Computed values

PBE predicts that W2MoN3 (Cm) has a DOS within ~0.4 eV of EF of 0.541 states/eV per atom.
EAM (force field) gives Fe2PtPd (Pmmm) a mean atomic volume of 13 Å3/atom.
PBEsol predicts that the rhombohedral CrTiC2 (11-20) surface (R-3m) (t_film = 4.4 Å) (remark: doubtful) has an E_surf of 3.2 J/m2.
PBE predicts that the orthorhombic NiFe3B2 (110) surface (Fmm2) (t_film = 7.2 Å) has a DOS within ~0.2 eV of EF of 0.665 states/eV per atom, a spin polarization near the Fermi level of -32.44 % and a largest local spin magnetic moment μ_spin of 2.649 μ_B.
PBE predicts that the orthorhombic LiNaO8Cl2 (010) surface (Amm2) (t_film = 10.2 Å) has a calculated band gap of 5.3 eV.
r²SCAN predicts that S_i^{0} in tetragonal MnS (I-4m2) (periodic cell with 32 atoms) has a maximum change in position of a host atom of 0.437 Å.
Experiment gives MgO (Fm-3m) an electron affinity of 1.2 eV. r2SCAN+D4 predicts that the (100) surface of MgO (P42/mnm) (11.1 Å film) has a conduction band minimum below the vacuum level of 2.2 eV.
PBEsol predicts that the orthorhombic WTa3N4 (100) surface (Imm2) (t_film = 5.8 Å) has a work function of 4.5 eV.
r²SCAN gives V_W^{0} in hexagonal WN (P63mc) (periodic cell with 36 atoms) a DOS within ~0.4 eV of EF of 0.560 states/eV per atom.
PW91 predicts that a (100) slab of In3ScTe4 (with a thickness of about 8 Å) has a conduction band minimum below the vacuum level of 4.4 eV.
When Sn2Au (Pbca) is measured, the formation enthalpy is -10.14 kcal/mol (298.15 K). PBE gives epsilon-Sn2Au (remark: doubtful: it includes the strain energy of another functional's geometry) a formation enthalpy of -0.1 eV atom⁻¹.
PBEsol gives V_Si^{0} (site 2 of 2) in orthorhombic Si2SnGeO8 (Cmm2) (periodic cell with 24 atoms) (remark: doubtful: the moment doesn't fit the electron count, so bands are partly filled on this k-mesh) a calculated largest Eg near the Fermi energy of 2.477 eV and a calculated energy of the lowest unoccupied state relative to the highest occupied state of 0.000 eV.
LDA predicts that Ni2Au (C2/m) has a DOS within ~0.2 eV of EF of 1.620 states/eV per atom, a spin polarization near the Fermi level of -74.77 % and a largest local spin magnetic moment μ_spin of 0.638 μ_B.
r²SCAN predicts that Nb substituting for Mo in 2H-MoS2 (P63/mmc) (under +1.5% of biaxial strain in the (0001) plane, 1 in 8) (remark: doubtful: it includes the strain energy of another functional's geometry) has a ΔE_sub of -0.4 eV.
In experiments on TaYO4 (M' monoclinic, P2/c), the formation enthalpy is -2067 kJ/mol (powder, 298 K, oxide melt solution calorimetry with literature oxide enthalpies). PBEsol gives monoclinic TaYO4 (P21/c) a formation enthalpy of -3.3 eV atom⁻¹.
PBE0@PBE gives the orthorhombic ordered Ge0.5Si0.5O2 (110) surface (C2221) (t_film = 14.9 Å) a VBM depth below vacuum of 10.0 eV.
HSE06@PBE predicts that the monoclinic Al2GaInP4 (010) surface (Cm) (t_film = 5.9 Å) has a VBM depth below vacuum of 6.0 eV.
PBE predicts that tetragonal ordered AlAs0.5P0.5 (P-4m2) (remark: doubtful) has a direction-averaged optical dielectric constant of 8.790 and a static refractive index n(0) averaged over directions of 2.965.
PBE+D3(BJ) predicts that Cl_I in rhombohedral NiBrI (R3m) (1 of 8 replaced) (remark: doubtful) has a total spin moment ms of the cell of 0.006 μ_B.
PBEsol gives the orthorhombic CoFeB2 (100) surface (Pmn21) (t_film = 4.5 Å) a magnetic moment per atom of 0.3 μ_B/atom.
PBEsol gives the orthorhombic ordered Zr0.5Ti0.5Si (010) surface (Pmc21) (t_film = 5.1 Å) an E_surf of 2.5 J/m2.
PBEsol predicts that As4SeS (P3m1) has a DOS within ~0.4 eV of EF of 0.374 states/eV per atom.
RPBE gives the tetragonal SnZnCo2 (110) surface (P4/mmm) (t_film = 6.4 Å) a DOS within ~0.2 eV of EF of 1.041 states/eV per atom.
r2SCAN+SOC gives a two-dimensional structure of monoclinic In4Te2SeS (Pm) (1-layer) an electron effective mass m* of 0.23 mₑ.
PBEsol gives the trigonal Ga2InAs2Sb (11-20) surface (P3m1) (t_film = 4.2 Å) a conduction band minimum below the vacuum level of 3.8 eV.
PW91 gives the (010) surface of TaNbAsP (Imm2) (6.9 Å film) a work function of 4.8 eV.
PBEsol gives orthorhombic InAu3 (Pmmn) a formation enthalpy of -0.1 eV atom⁻¹.
PET-MAD-S 1.6+D3(BJ) (machine-learned potential) predicts that ZnGeS3 (R3c) has a mean atomic volume of 18 Å3/atom.
PBE gives the (010) surface of MoGeSi (Cmmm) (16.2 Å film) a work function of 4.3 eV.
RPBE gives the cubic InLi3 (110) surface (Fm-3m) (t_film = 7.0 Å) (remark: doubtful) a DOS within ~0.2 eV of EF of 0.430 states/eV per atom.
Measurements on MgBr2 (P-3m1) find a formation enthalpy of -524.2 kJ/mol (powder, 298 K, solution calorimetry). r2SCAN+D3(BJ) predicts that CdI2-type MgBr2 (P-3m1) (remark: doubtful: it includes the strain energy of another functional's geometry) has a formation enthalpy of -1.9 eV atom⁻¹.
PBE gives Te_As (next to 2 Al and 2 Ga) in tetragonal ordered Al0.5Ga0.5As (I-4m2) (1 of 16 replaced) (remark: doubtful: it includes the strain energy of another functional's geometry) a ΔE_sub of 1.0 eV.